DFT results

When Cu4PtNi2Al [R-3m] is calculated with optB88-vdW, the calculated band gap is 0.00 eV.

When Bi2InGaO6 [P-6m2] (at 3 GPa) is calculated with WC, the calculated band gap is 1.28 eV.

We ran r2SCAN on TiSiC2 [P3m1] (+3.6% biaxial strain parallel to (0001)) and found that its calculated band gap is 1.52 eV.

We ran SCAN on InAlO3 [R3c] (+2% uniaxial strain along [1-100]) and found that its calculated band gap is 2.97 eV.

We ran HSE06@PBE on antifluorite dilithium telluride [Fm-3m] (uniaxial [001] strain of -3%) and found that its calculated band gap is 2.91 eV.

When Si2GeO6 [C2] (-3% biaxial strain in the (001) plane) is calculated with PBEsol, the calculated band gap is 4.59 eV.

We ran rev-vdW-DF2 on brookite titanium(IV) oxide (-1.2% biaxial strain parallel to (001)) and found that its calculated band gap is 2.27 eV. In the lab, unstrained TiO2 (brookite, Pbca) shows a band gap of 3.1 eV.

When Al4PAs3 [P-43m] (-1% uniaxial strain along [001]) is calculated with GW (G0W0 from PBE), the calculated band gap is 1.82 eV.

We ran LDA on Al2NP [P4/mmm] and found that its calculated band gap is 0.00 eV.

When AgInBi2O7 [I-4m2] (at 2.5 GPa) is calculated with HSE06, the calculated band gap is 0.00 eV.

When Bi3Te2Se [P3m1] (+0.5% biaxial strain in the (0001) plane) is calculated with HSE06@PBE (remark: doubtful: the gap is so narrow that the bands may be crossed or inverted), the calculated band gap is 0.04 eV.

We ran PBE+rVV10L on dimanganese arsenide [P4/nmm] (NSP calculation) and found that its calculated band gap is 0.00 eV.

We ran PBE0@PBE on cubic BaZrO3 [Pm-3m] (+0.8% uniaxial strain along [111]) and found that its calculated band gap is 5.75 eV. Experimentally, unstrained BaZrO3 (perovskite, Pm-3m) has a band gap of 5.0 eV (powder, optical spectroscopy).

We ran rSCAN on SnGe2SiO8 [Pm] (-4.5% uniaxial deformation along [010], cell otherwise fixed) and found that its calculated band gap is 3.14 eV.

When zinc-blende BP [F-43m] is calculated with HSE06, the calculated band gap is 2.15 eV. When it is measured, the band gap is 2.1 eV.

When MnC2O6 [P21/c] (+2.4% biaxial strain in the (001) plane) is calculated with PBE+D3(BJ), the calculated band gap is 1.71 eV.

When a 2D sheet of TiSnF8 (biaxially strained in plane by -1%) is calculated with HSEsol, the calculated band gap is 6.05 eV.

When a 2D sheet of GeSb2Se4 is calculated with LDA (VWN) (remark: doubtful: the gap is so narrow that the bands may be crossed or inverted), the calculated band gap is 0.02 eV.

When 4H-zinc monoselenide is calculated with PBE0@PBE, the calculated band gap is 3.12 eV. As measured, ZnSe (F-43m) has a band gap of 2.8 eV (0 K).

When gallium monoarsenide is calculated with HSE06@PBE, the calculated band gap is 0.86 eV. In experiments on GaAs (F-43m), the band gap is 1.4 eV (cubic, 298 K).

When Pb4SnSe4Te [R3m] ((0001)-plane biaxial strain: -2.25%, cell clamped out of plane) is calculated with rev-vdW-DF2, the calculated band gap is 0.00 eV. In experiments on unstrained Pb4SnSe4Te (alloy, Fm-3m), the band gap is 0.14 eV (300 K, handbook value).

We ran PBE0@PBE on In2GeSiO7 [Cm] (uniaxial [100] strain of +1.5%) and found that its calculated band gap is 4.96 eV.

We ran HSEsol on HfTi2GeO8 [Cm] and found that its calculated band gap is 3.91 eV.

We ran HSE06@PBE on quartz-type boron orthophosphate (+2% biaxial strain parallel to (0001)) and found that its calculated band gap is 9.07 eV.